DFT results

Crystal	Symmetry	System	Method	Result	experimental value
orthorhombic Co₂FeMn	Immm, #71	(010) surface, 4.1 Å film	DFT (PBE)	surface energy 2.10 J/m²	-
MnP-type platinum monogermanide	-	(001) surface, 6.1 Å film	r2SCAN meta-GGA	calculated band gap 0.00 eV	bulk PtGe (Pnma): band gap 0 eV (a metal, no gap)
cubic GaS₈V₄	-	-	DFT (PBE)	lattice constant a 9.752 Å; density 3.796 g/cm³; mean distance to the nearest neighbour 2.313 Å; shortest distance between two atoms 2.311 Å	a = 9.661 Å (300 K, X-ray powder diffraction)
orthorhombic ordered Sn₀.₅Si₀.₅O₂	C222₁, #20	P_O defect (site 1 of 2), 12.5% P	DFT (PBE)	net spin moment of the cell 1 μB; largest spin moment on one atom 0.931 μB	-